Relaxed structures from a DFT study of Ir on Al's site in Y3Al5O12 (Ia-3d)

They can include metastable forms and reference structures, such as a clean host or a free molecule. Learned potentials proposed many of the starting structures, and made any amorphous part.

A periodic cell (Al19IrO48Y12, atomic moments summing to 1.8 μB), relaxed in r2SCAN with forces of up to 0.14 eV/Å left:
80
Lattice="6.0052 6.0052 -6.0052 6.0052 6.0052 6.0052 6.0052 -6.0052 -6.0052" pbc="T T T"
O 11.644 0.596 -10.222
Al 10.505 0.004 -9.011
O 13.166 2.454 -8.639
O 9.389 1.229 -8.412
Al 11.962 3.004 -7.516
O 8.416 3.385 -7.222
O 7.817 -0.357 -6.612
O 12.679 4.19 -6.457
O 6.596 -4.214 -6.364
O 11.405 1.773 -6.383
Al 12.089 5.919 -6.055
Al 9.029 -1.487 -6.015
Al 6.018 0.027 -6.008
Y 9.011 1.516 -6.011
Al 9.027 4.509 -6.008
Y 15.02 4.521 -5.978
O 6.641 1.808 -5.601
O 13.822 6.42 -5.46
O 10.228 -0.354 -5.398
O 7.787 5.62 -5.42
O 8.343 -2.552 -4.813
O 14.428 2.617 -4.782
O 9.632 3.375 -4.801
Y 6.001 -2.991 -4.494
Y 12.098 2.91 -4.516
Al 6.01 3.02 -4.499
O 11.951 5.109 -4.317
O 6.363 -0.559 -4.2
O 12.391 0.553 -4.231
O 8.65 1.248 -3.604
O 15.382 4.786 -3.591
O 9.057 7.415 -3.649
Ir 10.505 6.164 -3.548
O 4.804 2.408 -3.361
O 7.22 3.627 -3.356
O 13.247 8.448 -3.353
Al 8.927 -2.884 -2.985
Y 4.501 0.006 -3.005
Y 10.512 0.009 -2.996
Al 7.499 0.058 -3.004
Al 3.023 3.002 -2.988
Al 9.056 3.028 -3.036
Y 7.497 5.998 -2.984
Y 13.492 6.028 -2.96
O 4.76 -2.37 -2.639
O 10.831 2.402 -2.649
O 13.288 3.566 -2.572
O 8.623 -1.148 -2.39
O 2.637 1.204 -2.393
O 9.429 4.838 -2.435
O 6.371 0.672 -1.76
O 5.625 5.388 -1.786
O 11.749 6.717 -1.746
Y 6.049 3.007 -1.522
Al 12.019 3.023 -1.497
Y 11.998 8.985 -1.491
O 8.453 2.682 -1.246
O 3.684 3.337 -1.168
O 9.569 8.676 -1.224
O 4.25 -0.375 -0.613
O 10.24 0.378 -0.614
O 7.785 6.349 -0.597
O 11.418 4.241 -0.364
Y 2.913 1.511 -0.017
Al 9.04 1.531 -0.028
Y 9.064 4.525 -0.02
Al 5.988 5.977 -0.004
Al 9.006 7.512 -0.029
Al 12.007 12.005 -0.002
O 6.547 4.13 0.356
O 11.394 10.224 0.373
O 10.232 6.403 0.591
O 5.308 1.542 0.756
O 9.627 2.652 1.199
Al 5.981 2.984 1.568
O 8.65 4.805 2.367
O 4.753 3.636 2.65
Al 9.004 3.018 2.997
Al 7.512 5.988 3.004
O 6.377 5.41 4.218

A periodic cell (Al19IrO48Y12, charge +2), relaxed in r2SCAN with forces of up to 0.28 eV/Å left:
80
Lattice="6.0052 6.0052 -6.0052 6.0052 6.0052 6.0052 6.0052 -6.0052 -6.0052" pbc="T T T"
O 11.629 0.62 -10.22
Al 10.51 0 -9.009
Al 9.016 3.001 -8.996
O 13.226 2.414 -8.645
O 9.393 1.213 -8.388
Al 12.001 3.011 -7.508
O 8.411 3.377 -7.211
O 7.79 -0.364 -6.597
O 6.604 -4.209 -6.382
O 11.412 1.775 -6.389
O 12.607 4.224 -6.364
Al 9.017 -1.5 -5.998
Y 9.022 1.502 -6.006
Al 9.008 4.513 -5.998
Y 15.03 4.503 -6.005
Al 6.031 -0.028 -5.912
O 6.597 1.78 -5.652
O 10.228 -0.369 -5.394
O 7.792 5.649 -5.386
O 13.797 6.37 -5.418
O 8.414 -2.645 -4.784
O 14.417 2.628 -4.801
O 9.626 3.405 -4.763
Y 5.99 -3.005 -4.51
Y 12.059 2.906 -4.519
Al 5.996 2.993 -4.504
O 11.752 5.363 -4.252
O 6.376 -0.631 -4.194
O 12.386 0.597 -4.223
O 8.639 1.192 -3.636
O 15.397 4.793 -3.623
O 9.269 7.252 -3.639
O 4.786 2.391 -3.372
O 7.222 3.591 -3.368
O 13.226 8.386 -3.359
Al 8.981 -2.906 -2.977
Y 4.493 0 -3.005
Al 7.507 0.001 -3.005
Y 10.519 0 -3.002
Al 8.982 2.91 -3.029
Y 7.393 6.003 -3.002
Ir 10.51 6.003 -3.015
Y 13.629 6.005 -3.001
O 10.793 2.414 -2.65
O 4.786 -2.391 -2.635
O 13.227 3.623 -2.646
O 8.638 -1.189 -2.372
O 2.627 1.22 -2.407
O 9.276 4.761 -2.36
O 6.376 0.632 -1.813
O 5.622 5.384 -1.791
O 11.741 6.642 -1.76
Y 5.991 3.004 -1.499
Al 12.01 3.012 -1.51
Y 12.054 9.104 -1.486
O 8.415 2.647 -1.223
O 3.602 3.386 -1.228
O 9.624 8.611 -1.243
O 4.223 -0.354 -0.59
O 10.229 0.369 -0.612
O 7.791 6.363 -0.621
O 11.394 4.244 -0.398
Al 6.035 0.025 -0.098
Y 2.957 1.517 -0.097
Al 12.004 0.013 0.001
Al 9.019 1.501 -0.01
Al 5.998 5.992 -0.003
Al 9.009 7.498 -0.011
Y 8.965 4.49 0.095
O 5.388 1.758 0.401
O 6.603 4.207 0.375
O 11.413 10.236 0.384
O 10.227 6.36 0.59
O 9.606 2.619 1.228
Al 6.006 2.993 1.509
O 8.632 4.785 2.405
O 4.787 3.591 2.648
Al 7.507 6.005 3.002
Al 9.016 9.01 2.989
O 6.381 5.407 4.221

A periodic cell (Al19IrO48Y12, charge +2, atomic moments summing to 1.8 μB), relaxed in r2SCAN with forces of up to 0.26 eV/Å left:
80
Lattice="6.0052 6.0052 -6.0052 6.0052 6.0052 6.0052 6.0052 -6.0052 -6.0052" pbc="T T T"
O 11.617 0.62 -10.228
Al 10.51 0 -9.008
Al 9.016 3.007 -8.997
O 13.209 2.422 -8.638
O 9.405 1.221 -8.387
Al 11.99 3.018 -7.498
O 8.414 3.378 -7.209
O 7.805 -0.371 -6.59
O 6.6 -4.209 -6.384
O 11.404 1.779 -6.379
O 12.603 4.228 -6.354
Al 9.026 -1.509 -5.99
Y 9.024 1.505 -6.004
Al 9.008 4.515 -5.995
Y 15.033 4.503 -6.005
Al 6.042 -0.036 -5.924
O 6.59 1.774 -5.665
O 10.231 -0.371 -5.386
O 7.783 5.644 -5.394
O 13.815 6.38 -5.427
O 8.42 -2.657 -4.779
O 14.421 2.626 -4.801
O 9.627 3.413 -4.757
Y 5.987 -3.003 -4.512
Y 12.067 2.908 -4.509
Al 5.987 2.986 -4.514
O 6.377 -0.63 -4.198
O 12.383 0.602 -4.215
O 11.827 5.373 -4.208
O 8.636 1.196 -3.637
O 15.408 4.786 -3.622
O 9.204 7.207 -3.617
O 4.783 2.383 -3.374
O 7.207 3.585 -3.375
O 13.237 8.395 -3.363
Al 8.965 -2.913 -2.969
Y 4.497 0.001 -3.006
Al 7.507 0.002 -3.007
Y 10.514 0.001 -3.001
Al 8.969 2.919 -3.035
Al 3.012 2.998 -3.013
Y 7.365 6.005 -2.998
Ir 10.509 5.995 -3.043
Y 13.655 6.006 -2.996
O 4.782 -2.382 -2.632
O 10.784 2.434 -2.649
O 13.24 3.612 -2.638
O 8.636 -1.19 -2.372
O 2.632 1.213 -2.399
O 9.215 4.812 -2.374
O 6.378 0.634 -1.813
O 5.609 5.384 -1.782
O 11.79 6.616 -1.813
Y 5.988 3.002 -1.497
Al 12.011 3.016 -1.511
Y 12.056 9.096 -1.497
O 8.422 2.66 -1.228
O 3.61 3.377 -1.223
O 9.622 8.609 -1.246
O 4.235 -0.357 -0.569
O 10.235 0.373 -0.62
O 7.778 6.369 -0.609
O 11.392 4.247 -0.402
Al 6.053 0.031 -0.093
Y 2.952 1.508 -0.092
Al 12.004 0.01 -0.005
Al 9.031 1.512 -0.017
Al 5.996 5.994 0.005
Al 9.007 7.498 -0.015
Y 8.96 4.501 0.091
O 5.389 1.751 0.408
O 6.599 4.206 0.377
O 11.407 10.231 0.374
O 10.235 6.362 0.57
O 9.613 2.628 1.225
Al 6.006 2.988 1.512
O 8.636 4.792 2.4
O 4.776 3.571 2.645
Al 7.508 6.005 3.003
O 6.378 5.401 4.214

A periodic cell (Al19IrO48Y12, charge +4, atomic moments summing to 1.8 μB), relaxed in r2SCAN with forces of up to 0.37 eV/Å left:
80
Lattice="6.0052 6.0052 -6.0052 6.0052 6.0052 6.0052 6.0052 -6.0052 -6.0052" pbc="T T T"
O 11.641 0.649 -10.205
Al 10.53 -0.007 -9
Al 9.046 3.001 -8.977
O 13.268 2.382 -8.625
O 9.402 1.208 -8.393
Al 12.022 3.005 -7.483
O 8.436 3.402 -7.203
O 7.779 -0.385 -6.595
O 6.546 -4.088 -6.364
O 11.416 1.751 -6.404
O 12.573 4.227 -6.3
Al 9.021 -1.524 -5.983
Y 9.042 1.504 -6.017
Al 9.018 4.521 -5.957
Y 15.034 4.486 -5.986
Al 6.095 0.083 -5.903
O 6.633 1.82 -5.627
O 10.224 -0.381 -5.397
O 7.81 5.709 -5.362
O 13.752 6.354 -5.374
O 14.435 2.6 -4.803
O 8.484 -2.721 -4.748
O 9.606 3.373 -4.744
Y 12.07 2.833 -4.537
Al 5.999 3.018 -4.496
Y 6.05 -3.046 -4.437
O 6.364 -0.701 -4.27
O 12.389 0.568 -4.232
O 11.534 5.321 -4.044
O 8.618 1.137 -3.663
O 15.412 4.797 -3.628
O 9.557 7.058 -3.463
O 4.791 2.376 -3.387
O 7.23 3.581 -3.352
O 13.26 8.37 -3.364
Al 7.494 -0.053 -3.042
Y 4.483 -0.017 -3.02
Y 10.506 -0.02 -3.006
Al 8.942 2.815 -3.034
Y 7.406 6.02 -3.01
Y 13.663 6.005 -3.022
Al 9.032 -2.912 -2.936
O 10.769 2.362 -2.677
O 13.254 3.597 -2.721
O 4.821 -2.399 -2.625
Ir 10.596 5.763 -2.578
O 8.62 -1.214 -2.361
O 2.642 1.213 -2.395
O 9.155 4.691 -2.335
O 6.365 0.595 -1.863
O 5.646 5.365 -1.797
O 11.744 6.898 -1.757
Al 12.021 2.997 -1.621
Y 5.98 2.996 -1.507
Y 12.124 9.216 -1.469
O 8.377 2.596 -1.205
O 3.601 3.382 -1.233
O 9.639 8.61 -1.223
O 11.334 4.57 -1.014
O 4.242 -0.374 -0.583
O 10.209 0.358 -0.584
O 7.795 6.351 -0.622
Al 6.034 0.028 -0.157
Y 3.001 1.5 -0.118
Al 11.982 0.056 0.02
Al 9.007 1.485 0.019
Al 5.979 5.972 -0.011
Al 9.015 7.485 -0.01
Y 8.814 4.455 0.152
O 5.383 1.719 0.401
O 6.571 4.177 0.388
O 11.433 10.271 0.405
O 10.247 6.308 0.515
O 9.665 2.65 1.203
Al 5.993 2.947 1.53
O 8.623 4.777 2.419
O 4.813 3.592 2.677
Al 7.508 6.016 3.01
Al 9.031 9.001 2.975
O 6.383 5.479 4.252

A periodic cell (Al19IrO48Y12, charge -2), relaxed in r2SCAN with forces of up to 0.15 eV/Å left:
80
Lattice="6.0052 6.0052 -6.0052 6.0052 6.0052 6.0052 6.0052 -6.0052 -6.0052" pbc="T T T"
O 11.667 0.578 -10.24
Al 10.536 -0.004 -9.016
O 13.213 2.479 -8.591
O 9.4 1.214 -8.433
Al 11.985 3.032 -7.487
O 8.438 3.35 -7.234
O 7.893 -0.38 -6.54
O 6.606 -4.227 -6.402
O 11.403 1.819 -6.356
O 12.579 4.245 -6.349
Al 9.094 -1.488 -6.012
Y 9.012 1.493 -6.02
Al 9.004 4.485 -6.004
Y 14.989 4.51 -6.027
Al 6.118 -0.021 -5.907
O 6.705 1.803 -5.517
O 7.744 5.557 -5.464
O 10.271 -0.334 -5.402
O 13.813 6.345 -5.4
O 14.491 2.643 -4.898
O 8.332 -2.503 -4.833
O 9.594 3.364 -4.771
Y 6.03 -3.044 -4.491
Al 5.981 3.01 -4.507
Y 11.917 3.086 -4.487
O 6.396 -0.615 -4.164
O 12.381 0.646 -4.212
O 11.614 5.464 -4.226
O 9 7.378 -3.95
O 8.66 1.191 -3.573
O 15.404 4.787 -3.631
O 4.782 2.394 -3.37
O 7.183 3.586 -3.383
O 13.296 8.471 -3.429
Al 8.95 -2.942 -3.121
Y 4.511 0.005 -3.018
Al 7.517 0.003 -2.958
Y 10.526 0.005 -3.007
Al 8.968 2.985 -2.959
Y 7.641 5.943 -2.988
Y 13.463 6.009 -3.026
Ir 10.608 6.795 -2.866
O 13.232 3.592 -2.674
O 4.788 -2.389 -2.643
O 10.787 2.412 -2.603
O 2.626 1.236 -2.472
O 8.634 -1.224 -2.332
O 9.177 4.631 -2.228
O 6.358 0.583 -1.777
O 5.652 5.415 -1.78
Y 6.024 3.034 -1.491
Al 12.02 3.03 -1.504
O 12.072 6.691 -1.549
O 9.711 8.348 -1.455
Y 12.075 8.943 -1.541
O 8.338 2.514 -1.184
O 3.614 3.382 -1.243
O 4.18 -0.376 -0.64
O 10.232 0.351 -0.594
O 7.785 6.36 -0.551
O 11.476 4.221 -0.333
Y 2.942 1.501 -0.089
Y 9.034 4.478 -0.07
Al 9.061 7.444 -0.054
Al 5.957 0.022 0.015
Al 9.019 1.475 0.029
Al 6.026 5.999 0.019
Al 12.011 11.975 -0.012
O 5.364 1.793 0.279
O 11.334 10.164 0.313
O 6.566 4.181 0.404
O 10.281 6.365 0.612
O 9.664 2.627 1.195
Al 5.91 2.9 1.552
O 8.667 4.807 2.399
O 4.735 3.765 2.582
Al 9.029 3.011 2.979
Al 7.51 6.002 2.969
Al 9.028 9.019 2.958
O 6.39 5.413 4.198

A periodic cell (Al19IrO48Y12, charge -1, atomic moments summing to 0.9 μB), relaxed in r2SCAN with forces of up to 0.17 eV/Å left:
80
Lattice="6.0052 6.0052 -6.0052 6.0052 6.0052 6.0052 6.0052 -6.0052 -6.0052" pbc="T T T"
O 11.645 0.591 -10.224
Al 10.505 0.006 -9.01
O 13.136 2.475 -8.637
O 9.384 1.234 -8.422
Al 11.941 3.01 -7.517
O 8.414 3.389 -7.224
O 7.815 -0.35 -6.613
O 12.701 4.187 -6.494
O 6.595 -4.213 -6.355
O 11.397 1.779 -6.381
Al 12.105 5.905 -6.054
Al 9.024 -1.481 -6.024
Al 6.016 0.043 -6.014
Y 9.006 1.52 -6.021
Al 9.033 4.511 -6.005
Y 15.011 4.529 -5.964
Al 6.007 6.001 -6.007
O 6.65 1.816 -5.586
O 13.837 6.434 -5.478
O 10.226 -0.35 -5.406
O 7.783 5.614 -5.435
O 8.319 -2.513 -4.814
O 14.428 2.618 -4.775
O 9.634 3.364 -4.81
Y 6.002 -2.994 -4.493
Y 12.098 2.923 -4.511
Al 6.007 3.028 -4.497
O 12.048 5.075 -4.362
O 6.356 -0.549 -4.202
O 12.39 0.546 -4.235
Ir 10.525 6.184 -3.658
O 9.006 7.457 -3.658
O 8.655 1.251 -3.608
O 15.381 4.783 -3.582
O 4.801 2.412 -3.36
O 7.216 3.622 -3.359
O 13.242 8.456 -3.36
Al 8.907 -2.886 -2.983
Y 4.496 0.006 -3
Y 10.512 0.008 -2.999
Al 7.501 0.063 -3.01
Al 3.021 2.999 -2.974
Al 9.062 3.047 -3.034
Y 7.553 6.008 -2.98
Y 13.443 6.021 -2.953
O 4.744 -2.365 -2.644
O 10.837 2.392 -2.646
O 13.294 3.553 -2.552
O 8.625 -1.141 -2.395
O 2.64 1.2 -2.394
O 9.417 4.814 -2.441
O 6.373 0.671 -1.769
O 5.629 5.394 -1.785
O 11.743 6.75 -1.721
Y 6.053 3.004 -1.521
Al 12.02 3.018 -1.491
Y 11.977 8.967 -1.496
O 8.448 2.671 -1.251
O 3.689 3.333 -1.158
O 9.557 8.692 -1.218
O 4.262 -0.389 -0.625
O 10.247 0.379 -0.617
O 7.786 6.359 -0.59
O 11.424 4.246 -0.366
Y 9.081 4.534 -0.071
Al 9.052 1.537 -0.036
Al 5.989 5.978 -0.01
Al 9.006 7.52 -0.027
Y 2.936 1.513 0.05
O 6.543 4.132 0.353
O 11.388 10.223 0.37
O 10.231 6.411 0.593
O 5.326 1.552 0.708
O 9.63 2.666 1.186
Al 5.974 2.981 1.562
O 8.646 4.807 2.36
O 4.746 3.643 2.639
Al 8.995 3.022 2.988
Al 7.513 5.989 3.003
O 6.374 5.415 4.213

A periodic cell (Al19IrO48Y12, charge +1, atomic moments summing to 0.9 μB), relaxed in r2SCAN with forces of up to 0.43 eV/Å left:
80
Lattice="6.0052 6.0052 -6.0052 6.0052 6.0052 6.0052 6.0052 -6.0052 -6.0052" pbc="T T T"
O 11.651 0.609 -10.228
Al 10.523 0.007 -9.017
O 13.192 2.453 -8.639
O 9.404 1.227 -8.413
Al 11.98 3.011 -7.511
O 8.419 3.385 -7.222
O 7.803 -0.345 -6.628
O 6.594 -4.213 -6.386
O 11.407 1.781 -6.385
O 12.654 4.204 -6.412
Al 9.024 -1.479 -6.028
Al 6.02 -0.016 -5.974
Y 9.018 1.519 -6.014
Al 9.018 4.511 -6.009
Y 15.031 4.511 -6.01
Al 12.073 5.945 -6.036
O 6.597 1.792 -5.677
O 10.223 -0.35 -5.406
O 7.78 5.62 -5.424
O 13.824 6.406 -5.441
O 8.344 -2.557 -4.825
O 14.438 2.626 -4.807
O 9.635 3.395 -4.792
Y 5.993 -3.005 -4.5
Y 12.089 2.91 -4.508
Al 6.01 3.003 -4.522
O 11.877 5.161 -4.282
O 6.365 -0.55 -4.185
O 12.382 0.566 -4.231
O 9.048 7.354 -3.735
O 8.639 1.255 -3.614
O 15.409 4.785 -3.611
O 4.812 2.396 -3.375
O 7.226 3.625 -3.374
Ir 10.566 6.279 -3.394
O 13.242 8.44 -3.337
Al 3.006 -2.988 -3.005
Al 8.925 -2.871 -3.015
Y 4.492 0.004 -3.003
Y 10.507 0.027 -3.002
Al 7.499 0.068 -2.987
Al 3.031 3.001 -3.016
Al 9.06 3.033 -3.033
Y 7.474 5.984 -2.975
Y 13.584 6.003 -3.002
O 4.773 -2.367 -2.633
O 10.825 2.418 -2.65
O 13.288 3.586 -2.598
O 8.62 -1.147 -2.382
O 2.634 1.212 -2.413
O 9.421 4.893 -2.392
O 5.628 5.385 -1.789
O 11.726 6.575 -1.845
O 6.365 0.68 -1.742
Y 6.045 3.022 -1.539
Al 12.022 3.037 -1.506
Y 12.021 9.061 -1.497
O 9.594 8.636 -1.27
O 8.452 2.691 -1.246
O 3.681 3.348 -1.189
O 4.234 -0.343 -0.571
O 10.239 0.377 -0.619
O 7.778 6.351 -0.594
O 11.424 4.231 -0.349
Y 2.877 1.527 -0.087
Al 12.008 0.001 -0.004
Al 9.039 1.528 -0.029
Y 9.053 4.528 0.003
Al 5.989 5.986 -0.005
Al 9.009 7.506 -0.041
O 6.555 4.136 0.349
O 11.398 10.228 0.368
O 10.241 6.396 0.572
O 5.311 1.547 0.815
O 9.619 2.645 1.207
Al 5.994 3.005 1.567
O 8.648 4.801 2.371
O 4.749 3.64 2.644
Al 7.51 5.993 2.991
O 6.377 5.4 4.208

A periodic cell (Al19IrO48Y12, charge +1, atomic moments summing to 2.8 μB), relaxed in r2SCAN with forces of up to 0.52 eV/Å left:
80
Lattice="6.0052 6.0052 -6.0052 6.0052 6.0052 6.0052 6.0052 -6.0052 -6.0052" pbc="T T T"
O 11.651 0.609 -10.221
Al 10.514 0.007 -9.017
O 13.176 2.454 -8.644
O 9.4 1.228 -8.405
Al 11.966 3.006 -7.515
O 8.413 3.388 -7.224
O 7.808 -0.357 -6.62
O 6.596 -4.205 -6.376
O 11.412 1.768 -6.387
O 12.654 4.193 -6.423
Al 9.027 -1.488 -6.013
Al 6.009 0.019 -6.01
Y 9.014 1.516 -6.013
Al 9.023 4.512 -6.014
Y 15.034 4.52 -5.983
O 6.622 1.805 -5.635
O 13.805 6.413 -5.453
O 10.224 -0.354 -5.398
O 7.798 5.638 -5.41
O 8.363 -2.577 -4.806
O 14.431 2.616 -4.792
O 9.645 3.383 -4.809
Y 5.995 -2.985 -4.506
Y 12.115 2.872 -4.512
Al 6.012 3.018 -4.511
O 11.912 5.134 -4.279
O 6.361 -0.558 -4.205
O 12.39 0.555 -4.234
O 8.647 1.254 -3.62
O 15.393 4.791 -3.602
Ir 10.513 6.179 -3.572
O 9.099 7.389 -3.602
O 4.807 2.411 -3.37
O 7.23 3.635 -3.367
O 13.248 8.437 -3.348
Al 8.923 -2.859 -2.972
Y 4.491 0.013 -3.02
Y 10.511 0.015 -2.993
Al 7.497 0.069 -3.014
Al 3.027 3.005 -3.002
Al 9.058 3.02 -3.05
Y 7.462 6 -2.973
Y 13.56 6.022 -2.935
O 10.831 2.41 -2.661
O 4.766 -2.368 -2.64
O 13.285 3.583 -2.59
O 9.447 4.872 -2.475
O 8.614 -1.134 -2.384
O 2.634 1.211 -2.398
O 6.368 0.685 -1.769
O 5.626 5.383 -1.791
O 11.717 6.69 -1.804
Y 6.047 3.023 -1.54
Al 12.016 3.034 -1.507
Y 12.009 9.024 -1.49
O 8.461 2.702 -1.251
O 3.682 3.346 -1.18
O 9.572 8.681 -1.23
O 4.247 -0.36 -0.606
O 10.237 0.382 -0.613
O 7.785 6.339 -0.608
O 11.408 4.245 -0.371
Al 6.083 -0.071 -0.083
Y 2.891 1.527 -0.07
Al 12.008 0.007 -0.004
Al 9.031 1.531 -0.032
Y 9.058 4.53 0.011
Al 5.985 5.972 -0.006
Al 9.007 7.509 -0.041
O 6.544 4.123 0.352
O 11.405 10.237 0.375
O 10.235 6.404 0.582
O 5.296 1.527 0.789
O 9.617 2.645 1.204
Al 5.984 2.989 1.572
O 8.647 4.803 2.364
O 4.751 3.633 2.655
Al 9.007 3.02 2.998
Al 7.513 5.99 3
O 6.38 5.411 4.217

A periodic cell (Al19IrO48Y12, charge +3, atomic moments summing to 0.9 μB), relaxed in r2SCAN with forces of up to 0.24 eV/Å left:
80
Lattice="6.0052 6.0052 -6.0052 6.0052 6.0052 6.0052 6.0052 -6.0052 -6.0052" pbc="T T T"
O 11.638 0.641 -10.212
Al 10.527 -0.007 -9.001
Al 9.038 2.996 -8.983
O 13.255 2.378 -8.633
O 9.397 1.205 -8.394
Al 12.02 3.005 -7.487
O 8.431 3.392 -7.204
O 7.786 -0.387 -6.587
O 6.548 -4.109 -6.366
O 11.415 1.761 -6.395
O 12.577 4.226 -6.31
Al 9.023 -1.524 -5.983
Y 9.038 1.499 -6.016
Al 9.014 4.517 -5.963
Y 15.031 4.484 -5.997
Al 6.079 0.057 -5.91
O 6.632 1.808 -5.621
O 10.231 -0.381 -5.398
O 7.792 5.69 -5.388
O 13.764 6.351 -5.374
O 8.47 -2.708 -4.754
O 14.428 2.61 -4.797
O 9.603 3.373 -4.747
Y 6.042 -3.038 -4.454
Y 12.051 2.874 -4.526
Al 5.998 3.012 -4.495
O 6.364 -0.7 -4.257
O 12.39 0.585 -4.227
O 11.573 5.392 -4.089
O 8.619 1.136 -3.65
O 15.409 4.793 -3.622
O 9.52 7.082 -3.595
O 4.789 2.379 -3.379
O 7.232 3.583 -3.361
O 13.26 8.377 -3.369
Al 7.499 -0.065 -3.029
Y 4.485 -0.01 -3.005
Y 10.509 -0.026 -3.012
Al 8.946 2.828 -3.029
Al 3.018 2.992 -3.018
Y 7.425 6.031 -3.029
Y 13.639 5.989 -3.019
Al 9.045 9.044 -2.951
O 10.768 2.367 -2.669
O 13.248 3.599 -2.702
O 4.815 -2.403 -2.629
Ir 10.568 5.802 -2.592
O 8.632 -1.238 -2.374
O 2.641 1.212 -2.389
O 9.161 4.706 -2.32
O 6.372 0.578 -1.845
O 5.653 5.379 -1.799
O 11.758 6.857 -1.728
Al 12.011 3.012 -1.595
Y 5.987 3.006 -1.508
Y 12.113 9.188 -1.477
O 8.381 2.599 -1.204
O 3.603 3.379 -1.227
O 9.641 8.6 -1.222
O 11.318 4.518 -0.909
O 4.237 -0.378 -0.589
O 10.209 0.354 -0.592
O 7.799 6.362 -0.618
Al 6.019 0.031 -0.113
Y 3.026 1.493 -0.074
Al 11.986 0.046 0.01
Al 9.008 1.484 0.016
Al 5.992 5.984 -0.008
Al 9.015 7.491 0.001
Y 8.853 4.467 0.141
O 5.407 1.757 0.357
O 6.59 4.196 0.387
O 11.425 10.257 0.397
O 10.24 6.329 0.553
O 9.662 2.646 1.202
Al 6.007 2.953 1.516
O 8.626 4.779 2.42
O 4.818 3.584 2.665
Al 7.509 6.018 3.01
O 6.377 5.461 4.24

A periodic cell (Al19IrO48Y12, charge +3, atomic moments summing to 2.8 μB), relaxed in r2SCAN with forces of up to 0.38 eV/Å left:
80
Lattice="6.0052 6.0052 -6.0052 6.0052 6.0052 6.0052 6.0052 -6.0052 -6.0052" pbc="T T T"
O 11.643 0.638 -10.212
Al 10.523 -0.005 -9.006
Al 15.048 3.061 -8.936
O 13.257 2.388 -8.622
O 9.402 1.22 -8.409
Al 12.018 3.012 -7.484
O 8.441 3.406 -7.216
O 7.809 -0.404 -6.578
O 6.552 -4.099 -6.362
O 11.413 1.761 -6.399
O 12.564 4.233 -6.297
Al 9.039 -1.534 -5.975
Y 9.04 1.496 -6.025
Al 9.021 4.515 -5.959
Y 15.033 4.489 -5.983
Al 6.122 0.097 -5.939
O 6.657 1.825 -5.604
O 10.233 -0.381 -5.39
O 7.812 5.7 -5.373
O 13.752 6.354 -5.377
O 14.417 2.599 -4.802
O 9.599 3.352 -4.762
O 8.49 -2.732 -4.747
Y 12.034 2.869 -4.52
Al 5.976 3.011 -4.502
Y 6.054 -3.042 -4.444
O 6.353 -0.684 -4.278
O 12.385 0.581 -4.233
O 11.537 5.311 -3.935
O 8.622 1.145 -3.654
O 15.409 4.79 -3.627
O 4.764 2.357 -3.401
O 7.185 3.565 -3.36
O 9.517 7.081 -3.351
O 13.292 8.425 -3.413
Al 3.039 -2.993 -2.993
Al 7.495 -0.05 -3.049
Y 4.481 -0.01 -3.025
Y 10.505 -0.019 -3.004
Al 8.927 2.845 -3.032
Y 7.426 5.984 -3.021
Y 13.63 6.026 -3.041
O 10.764 2.354 -2.663
O 13.254 3.58 -2.705
O 4.82 -2.388 -2.631
O 8.618 -1.223 -2.377
O 2.637 1.206 -2.384
O 9.131 4.624 -2.378
Ir 10.57 5.794 -2.449
O 6.36 0.585 -1.865
O 5.637 5.375 -1.798
O 11.914 6.898 -1.751
Al 12.014 2.997 -1.608
Y 5.974 2.997 -1.517
Y 12.132 9.181 -1.484
O 8.349 2.575 -1.196
O 3.609 3.37 -1.229
O 9.642 8.643 -1.201
O 11.33 4.542 -0.957
O 4.244 -0.377 -0.581
O 10.21 0.355 -0.585
O 7.787 6.357 -0.629
Al 6.032 0.033 -0.148
Y 3.006 1.491 -0.106
Al 11.986 0.044 0.015
Al 9.007 1.483 0.019
Al 5.982 5.982 -0.013
Al 8.997 7.5 -0.024
Y 8.821 4.449 0.11
O 5.385 1.723 0.398
O 6.568 4.189 0.369
O 10.251 6.326 0.433
O 11.426 10.263 0.389
O 9.688 2.657 1.183
Al 5.998 2.959 1.516
O 8.639 4.801 2.39
O 4.818 3.591 2.672
Al 7.506 6.017 3.001
Al 9.016 8.998 2.978
O 6.386 5.472 4.244
